{"formula": "monoclinic Y2NBr3", "sg": "C2/m, #12", "xc": "r2SCAN+rVV10", "hole effective mass along the b axis [m_e]": 1.0}
{"formula": "cubic V-Au-Sn compound V6AuSn", "sg": "Pm-3, #200", "xc": "r2SCAN", "shear modulus [GPa]": 72.1, "Young's modulus (Y) [GPa]": 183, "Poisson's ratio (μ)": 0.27, "mass density [g/cm3]": 8.48, "hydrostatic bulk modulus [GPa]": 132, "A^U": 0.24}
{"formula": "orthorhombic Li-Co-Al compound LiCo5Al6", "sg": "Cmmm, #65", "xc": "r2SCAN", "formation energy from the elements [eV/atom]": -0.45}
{"formula": "orthorhombic barium terbium telluride BaTb2Te4", "sg": "Pnma, #62", "xc": "r2SCAN+rVV10 shifted to the HSE06 gap", "a-axis refractive index at 589 nm": 3.12, "n (E ∥ b, λ = 589 nm)": 3.31, "refractive index along the c axis at 589 nm": 3.22}
{"formula": "monoclinic BaSiSe3", "sg": "P2_1/c, #14", "xc": "r2SCAN+rVV10", "ΔE_hull [meV per atom]": 88, "cohesive energy [eV/atom]": 4.30, "mass density [g/cm3]": 4.00}
{"formula": "Pt2FeGa", "sg": "I4/mmm", "xc": "r2SCAN", "Pt–Fe nearest-neighbor distance [Å]": 2.70, "Pt–Ga nearest-neighbor distance [Å]": 2.70}
{"formula": "orthorhombic Sc-Mg-Rh compound Sc2MgRh", "sg": "Immm, #71", "xc": "r2SCAN", "mean Bader atomic volume of scandium [Å3]": 14.0, "mean Bader atomic volume of magnesium [Å3]": 8.4, "mean Bader atomic volume of rhodium [Å3]": 38.9}
{"formula": "tetragonal barium tin telluride Ba4SnTe5", "sg": "I4/mmm, #139", "xc": "r2SCAN+rVV10", "VBM-referenced center of mass of the occupied Te 5s partial DOS [eV]": -9.79, "Te 5p electron count per atom (filled states)": 5.2, "VBM-referenced center of mass of the occupied Te 5p partial DOS [eV]": -1.38}
{"formula": "tetragonal barium ruthenium oxide Ba3Ru2O7", "sg": "I4/mmm, #139", "xc": "r2SCAN", "plasma frequency [eV]": 2.73, "rms electron group velocity at EF [×10⁵ m/s]": 5.00, "electrical resistivity times electron MFP [×10⁻¹⁶ Ω m²]": 33.3, "minimum plasma frequency [eV]": 0.18, "largest principal plasma frequency [eV]": 3.34, "resistivity × MFP along the best axis [×10⁻¹⁶ Ω m²]": 22.3}
{"formula": "monoclinic indium gallium molybdenum oxide InGa2MoO6", "sg": "C2/c, #15", "xc": "r2SCAN+U", "ΔE_hull [meV per atom]": 17, "mass density [g/cm3]": 6.10}
{"formula": "Li3DyY2S6", "sg": "C2/m", "xc": "r2SCAN shifted to the HSE06 gap", "n(589 nm, E ⊥ ab)": 2.35, "a-axis refractive index at 589 nm": 2.46, "n (E ∥ b, λ = 589 nm)": 2.46}
{"formula": "cubic Laves phase NpOs2", "xc": "r2SCAN", "mean atomic volume [Å³/atom]": 18.0, "expt.": "volume 17.78 Å³/atom (diffraction)"}